HfTiRuPtSb2 (space group Cc)
functional: PBEsol
remark: without LO-TO splitting
highest phonon wavenumber at q = 0 (without LO–TO splitting): 254 cm-1

Ga3AgBa (space group I4mm), +0.8% (001) biaxial strain
functional: OFR2
mean atomic volume: 22.5 Å3/atom

MnCaSrSeO6 (space group I-4)
functional: optB88-vdW+U
remark: not the ground state
density of states within about 0.4 eV of the Fermi energy: 0.100 states/eV per atom
spin polarization P close to the Fermi level: 17.74 %
largest single-site spin moment (m_max): 3.236 μ_B

TiNi2Si2 (space group I4/mmm)
functional: HSEsol
density of states within about 0.2 eV of the Fermi energy: 0.513 states/eV per atom

cubic BAs (space group F-43m)
functional: PBEsol
mean atomic volume: 13.6 Å3/atom
measured: volume = 13.63 Å³/atom (diffraction)

PbZnAg2Te4 (space group I-4)
functional: r2SCAN
density ρ: 6.280 g/cm³
mean nearest-neighbour distance: 2.716 angstrom
lattice constant a: 6.452 angstrom
lattice parameter c: 12.69 angstrom
mean bond length between the Pb site and its 4 nearest neighbours: 2.908 angstrom

Cr7Ge (space group Pm-3), -1% (001) biaxial strain
functional: PET-OMat-S (machine-learned potential)
mean atomic volume: 11.7 Å3/atom

Zr3SeTe5 (space group P3m1)
functional: rVV10
formation energy from the elements: -0.92 eV per atom

SrGaSb (space group P3m1)
functional: BEEF-vdW
direction-averaged hole mass m_h (harmonic mean): 0.258 m₀
Hill-averaged shear modulus G_H: 16.22 GPa
Young's modulus (Voigt–Reuss–Hill average): 41.69 GPa
elastic stiffness constant C11: 57.31 GPa
elastic stiffness constant C12: 20.35 GPa

Al2YGe2 (space group P-3m1)
functional: vdW-DF2
calculated energy gap: 0.00 eV

Au8Pt2NbTa (space group C2/m)
functional: r2SCAN
density ρ: 18.16 g/cm³
mean nearest-neighbour distance: 2.830 angstrom
lattice constant a: 8.149 angstrom
cell parameter along the b axis: 7.876 angstrom
lattice parameter c: 6.702 angstrom
β angle of the conventional unit cell: 107.7 °

Sn2HgMgAs3P (space group P1), +1.5% (001) biaxial strain
functional: PBEsol
wavenumber of the lowest-lying optical phonon at the Brillouin zone centre (negative if imaginary): 37.60 cm-1

chalcopyrite GaAgSe2
functional: r2SCAN
remark: without LO-TO splitting
highest phonon wavenumber at q = 0 (without LO–TO splitting): 240 cm-1
measured: highest zone-centre phonon = 252 cm⁻¹ (by infrared spectroscopy)

Ta2SrBa3S9 (space group P-3m1)
functional: r2SCAN
wavenumber of the lowest-lying optical phonon at the Brillouin zone centre (negative if imaginary): -83.20 cm-1

CuAg2Pt3 (space group P-3m1)
functional: PET-OMAD-S (machine-learned potential)
bulk modulus: 187 GPa

ZnNiPtSc (space group F222)
functional: PBEsol
density of states within about 0.4 eV of the Fermi energy: 0.414 states/eV per atom

PdRhAs (space group F-43m)
functional: AM05
wavenumber of the lowest-lying optical phonon at the Brillouin zone centre (negative if imaginary): 186.1 cm-1

SnGe3Se3Te (space group Pm), -1.6% (001) biaxial strain
functional: LC-ωPBE
calculated smallest direct gap: 4.426 eV

Ga2In2N3Sb (space group R3m), at p = 8 GPa
functional: PET-OMat-S (machine-learned potential)
mean atomic volume: 16.5 Å3/atom

Pd3Rh (space group I4/mmm)
functional: r²SCAN+rVV10
density of states within about 0.2 eV of the Fermi energy: 1.934 states/eV per atom
mean Fermi velocity ⟨v_F⟩: 2.535 10⁵ m/s
largest single-site spin moment (m_max): 0.000 μ_B

SiO2 (space group Ibam), -3.6% (010) biaxial strain
functional: PET-OMat-S (machine-learned potential)
mean atomic volume: 13.0 Å3/atom
measured: unstrained SiO2 (P3221): volume = 12.58 Å³/atom (298 K, diffraction)

HfIrCu (space group Cmcm)
functional: PBEsol
mean atomic volume: 15.8 Å3/atom

Zn3HgSe3Te (space group P3m1)
functional: DD-RSH-CAM
calculated energy gap: 1.39 eV

AlCu2Si (space group Fm-3m)
functional: PBEsol
wavenumber of the lowest-lying optical phonon at the Brillouin zone centre (negative if imaginary): 81.77 cm-1

Sn3Ge2Si (space group I-4m2)
functional: PBEsol
remark: without LO-TO splitting
highest phonon wavenumber at q = 0 (without LO–TO splitting): 330 cm-1

Hf3MgN4 (space group Pm-3m)
functional: r2SCAN
remark: without LO-TO splitting
highest phonon wavenumber at q = 0 (without LO–TO splitting): 551 cm-1

In3Pt3Zr2Hf (space group Amm2)
functional: LDA
density of states within about 0.2 eV of the Fermi energy: 0.316 states/eV per atom

Cd4SSeTe2 (space group R3m)
functional: rMS-RPBEl
remark: doubtful: it includes the strain energy of another functional's geometry
formation energy from the elements: -0.47 eV per atom

ScInN2 (space group P4/nmm)
functional: HSE06
mean atomic volume: 12.0 Å3/atom

SnCu2S3 (space group Imm2), -1% (001) biaxial strain
functional: MACE-MPA-0 (machine-learned potential)
wavenumber of the lowest-lying optical phonon at the Brillouin zone centre (negative if imaginary): 68.31 cm-1

VNaK2O8 (space group I-42m)
functional: PBEsol
remark: without LO-TO splitting
highest phonon wavenumber at q = 0 (without LO–TO splitting): 953 cm-1

zincblende BeTe, sheared by +6.75% between the [110] and [001] axes
functional: HSE06
calculated smallest direct gap: 3.657 eV
measured: unstrained BeTe (F-43m): smallest direct gap = 4.1 eV (298 K)